First-principles data

formula	symmetry	system	theory	remark	result	experiment
β-NaFeO2-type ZnGeN2	-	-	mBJ	-	electron effective mass 0.25 m_e	-
C6H6O7	P2_12_12_1	under an applied pressure of 1.5 GPa	rVV10	-	cell volume per atom 8.8 Å^3/atom	C6H6O7 (P212121) at ambient pressure: volume = 9.64 Å³/atom (292 K, diffraction)
U4Te3O4	I4/mmm	[001] axis strained uniaxially by +4.5%	MACE-MPA-0 (machine-learned potential)	-	energy difference ΔE with respect to the unstrained lattice 5.836 meV per atom; applied uniaxial stress (σ > 0 for tension) -0.808 GPa	-
NiTlTe	C2/m	-	r²SCAN+rVV10	-	DOS near EF (about ±0.2 eV) 0.303 states/eV per atom	-
BaNi2HfO6	R-3c	-	PBE+U	-	enthalpy of formation -2.30 eV atom⁻¹	-
Co3Pt4Cu	P4/mmm	-	LDA+SOC	-	DOS near EF (about ±0.2 eV) 1.104 states/eV per atom; maximum site-projected spin moment 1.763 Bohr magnetons; largest orbital moment magnitude on any atom 0.092 Bohr magnetons	-
SrPdAs	P-6m2	-	RPA@r²SCAN	-	enthalpy of formation -1.02 eV atom⁻¹	-
In6Rh2Pt	P-3m1	-	r²SCAN	-	enthalpy of formation -0.32 eV atom⁻¹	-
Au5In2Sn2	P-3m1	under an applied pressure of 2 GPa	WC	doubtful	DOS near EF (about ±0.2 eV) 0.322 states/eV per atom	-
TiGeO4	I-4	-	SevenNet-l3i5 (machine-learned potential)	-	enthalpy of formation -2.32 eV atom⁻¹	-
Ca2AlCrF10	P-1	under an applied pressure of 3 GPa	GGA-PBEsol	-	net magnetization 0.21 μB per atom	-
BiInO3	Pna2_1	[010] axis strained uniaxially by -1.6%	HSE	-	calculated electronic band gap 4.16 eV	-
Bi2GeO5	Cmc2_1	-	PBE0-1/3	-	calculated lowest direct bandgap 5.196 eV	Bi2GeO5 (orthorhombic, Cmc21): optical gap = 3.35 eV (powder, nanostructure, from absorption edge near 370 nm, nanosheet microflowers, UV-vis diffuse reflectance)
Fe3In	Fm-3m	-	PBEsol+SOC	-	DOS near EF (about ±0.2 eV) 1.069 states/eV per atom; maximum site-projected spin moment 2.458 Bohr magnetons; largest orbital moment magnitude on any atom 0.092 Bohr magnetons	-
InBPSb	P3m1	-	r²SCAN	-	calculated electronic band gap 0.44 eV	-
Re3Ru	Imm2	-	r²SCAN	-	cell volume per atom 14.4 Å^3/atom	-
HfTiTl4Al6	I-42m	-	PET-MAD-S 1.6 (machine-learned potential)	-	lowest optical phonon frequency at Γ (imaginary shown as negative) 48.96 cm⁻¹	-
Ga2Se2Te	I4_1md	+0.75% isotropic strain within the (001) plane	r²SCANh	-	calculated electronic band gap 2.69 eV	-
Ta5W4Mo	P4/mmm	-	r²SCAN	-	calculated electronic band gap 0.00 eV	-
SrZrSb	I4/mmm	+3.6% biaxial strain in the (001) plane	r²SCAN	-	lattice strain Δd/d0 of the (001) planes -3.027 %	-
B20-type MnGe	-	parallel magnetic moments	rMGGAC	-	net magnetization 1.21 μB per atom	MnGe (B20, P213): saturation moment per atom = 0.95 μB (in a saturating field, 5 K, approximate; field-induced technical saturation above about 13 T, helimagnet, magnetization curves)
SiGe	P-4m2	+1% biaxial strain in the (100) plane	r²SCAN	-	photon energy at which the absorption coefficient reaches 10 μm⁻¹ 2.143 eV; spectral reflectance at 589 nm 43.54 %; n(589 nm) 4.849; optical extinction coefficient at a wavelength of 589 nm 0.376; n(193 nm) 0.941; optical extinction coefficient at a wavelength of 193 nm 2.742	-
OsAs6O12	R-3	-	MACE-MPA-0 (machine-learned potential)	doubtful: it includes the strain energy of another functional's geometry	enthalpy of formation -1.24 eV atom⁻¹	-
FePb2C6As6	P-31m	-	mBEEF	doubtful: it includes the strain energy of another functional's geometry	enthalpy of formation 1.18 eV atom⁻¹	-